BaH5O3Br (P4/nmm): calculated and measured properties

### Lattice constant c
| source | value | notes |
|---|---|---|
| r2SCAN+D3(BJ) | 11.66 Å | calculated |
| experiment | 11.718 Å | diffraction |

### Lattice constant a
| source | value | notes |
|---|---|---|
| r2SCAN+D3(BJ) | 4.556 Å | calculated |
| experiment | 4.557 Å | diffraction |

### Volume
| source | value | notes |
|---|---|---|
| r2SCAN meta-GGA | 12.43 Å³/atom | calculated |
| r2SCAN+rVV10 | 11.97 Å³/atom | calculated |
| experiment | 12.17 Å³/atom | diffraction |